[PBE+D3(BJ)] P (Cmce, #64), (010)-plane biaxial strain: +1%, cell clamped out of plane (remark: without LO-TO splitting): highest Γ-point phonon frequency = 454 cm^-1 [experiment: unstrained P (orthorhombic A17 black phosphorus, Cmce): highest zone-centre phonon = 467 cm⁻¹ (Raman)]
[GGA-PBE] Bi2FeAlO6 (R3, #146), uniaxial strain ε = +2.4% along [1-100] (remark: not the ground state): V/N = 13 Å³ per atom